DFT results

We ran DFT (PBEsol) on Ag$_{3}$BrI$_{2}$ (Imm2) and found that its lowest optical-branch frequency at the BZ center (negative for an imaginary mode) is 22.20 cm⁻¹.
When BaLi<sub>2</sub>SSe<sub>2</sub>SnTe (Cm) is calculated with DFT (PBEsol), the hole eff. mass (directional harmonic avg.) is 0.711 m0.
When Ir5CoAl4 (P4/mmm) (at 5 GPa) is calculated with DFT (PBEsol), the volume change is -1.872 %.
When SiH$_{2}$Br$_{2}$ (C2/c) (under an applied pressure of 4 GPa) is calculated with PBEsol+D3(BJ) (remark: doubtful), the hole eff. mass (directional harmonic avg.) is 1.278 m0.
We ran DFT (PBEsol) on CaGe2O5 (P-1) (-1.5% biaxial strain in the (001) plane) and found that its average volume per atom is 11.2 Å3/atom. As measured, unstrained CaGe2O5 (P-1) has a volume of 11.35 Å³/atom (diffraction).
We ran OFR2 on δ′-dititanium nitride (I4$_{1}$/amd) (+1.2% [001] uniaxial strain) and found that its density of states N(E) averaged over approximately E$_{F}$ ± 0.2 eV is 0.419 states/eV per atom, its energy difference ΔE with respect to the unstrained lattice is 1.353 meV/atom and its stress along the uniaxial loading direction (positive for tension) is 3.245 GPa.
When B-tantalum(V) oxide (+2.25% [100] uniaxial strain, lateral dimensions fixed) is calculated with WC, the computed lowest direct band-gap energy E$_{dir}$ is 3.076 eV. When unstrained Ta2O5 (Amm2) is measured, the band gap is 4.0 eV (powder, diffuse reflectance).
When ordered Hg$_{0.25}$Mg$_{0.75}$S$_{0.75}$Te$_{0.25}$ (R3m) is calculated with PET-OMat-S (machine-learned potential), the K$_{0}$ is 46 GPa.
When CdN$_{3}$ (P2$_{1}$/c) (under an applied pressure of 12 GPa) is calculated with HSE03, the computed lowest direct band-gap energy E$_{dir}$ is 0.878 eV.
We ran hybrid DFT (HSE06) on PdTi austenite and found that its computed VBM–CBM gap is 0.00 eV.
We ran SCAN+rVV10 on YSr$_{2}$O$_{3}$ (P$\bar{3}$m1) (P$\bar{3}$m1-ordered, unlike-pair fraction 17%) (remark: doubtful: it includes the strain energy of another functional's geometry) and found that its E$_{rel}$ (reference: P$\bar{3}$m1 ordering, 33% unlike pairs) is 11.59 meV/atom.
We ran DFT (r2SCAN) on Pb$_{3}$Ba (R$\bar{3}$m) and found that its a is 7.420 Å, its length of lattice vector c is 25.80 Å, its calculated density is 9.220 g/cm3, its average nearest-neighbour interatomic distance is 3.384 Å, its shortest Pb–neighbor distance in the first coordination shell is 3.189 Å and its d$_{max}$ from Pb to its first coordination shell is 4.231 Å. In the lab, Pb3Ba (R-3m) shows a = 7.287, c = 25.77 Å (hR9) and a density of 9.62 g/cm³ (Mg3In type, single crystal, X-ray density, single-crystal X-ray diffraction).
We ran SCAN on Hf2Zn3Al3 (Pmmm) (remark: doubtful: it includes the strain energy of another functional's geometry) and found that its E$_{f}$ is -0.41 eV atom⁻¹. Measurements on Hf2Zn3Al3 (alloy, Pm-3m) find a formation enthalpy of -360.8 kJ/mol (300 K, direct drop calorimetry).
When AlMn$_{2}$Ti (P4/mmm) is calculated with DFT-LDA, the computed VBM–CBM gap is 0.00 eV.
We ran AM05+U on GdC2 (C2/c) and found that its magnetization M is 2.35 μB per atom.
We ran DFT (r2SCAN) on TlPbGeO3F (P-6m2) and found that its average volume per atom is 19.8 Å3/atom.
We ran hybrid DFT (HSE06) on Ni$_{3}$PtLa$_{2}$ (R$\bar{3}$m) and found that its E$_{f}$ is -0.51 eV atom⁻¹.
When PtPd$_{3}$CoMo$_{5}$ (Pmm2) is calculated with hybrid DFT (HSE06), the computed VBM–CBM gap is 0.00 eV.
When BaRhTeO6 (P312) is calculated with WC, the computed VBM–CBM gap is 0.00 eV.
We ran DFT (r2SCAN) on cadmium germanium diphosphide chalcopyrite ((110) plane strained biaxially by +2.4%) and found that its computed lowest direct band-gap energy E$_{dir}$ is 1.036 eV. Measurements on unstrained CdGeP2 (chalcopyrite, I-42d) find a band gap of 1.8 eV (298 K).
When Co$_{6}$MoTi (P$\bar{6}$m2) (under an applied pressure of 16 GPa) is calculated with AM05, the density of states N(E) averaged over approximately E$_{F}$ ± 0.2 eV is 0.878 states/eV per atom.
We ran HSE12s on Ni$_{3}$PdPtFe$_{5}$ (Amm2) and found that its magnetization M is 1.91 μB per atom.
When BiInAu$_{3}$ (P3m1) ((0001) plane strained biaxially by +3%, remaining dimensions unchanged) is calculated with DFT (r2SCAN), the density of states N(E) averaged over approximately E$_{F}$ ± 0.2 eV is 0.333 states/eV per atom and the average of the two in-plane principal stresses (tension taken as positive) is 4.401 GPa.
When ordered Cd$_{0.5}$Zn$_{0.5}$S (P3m1) ((0001) plane strained biaxially by +2%) is calculated with DFT-LDA, the conduction-band effective mass is 0.14 m0.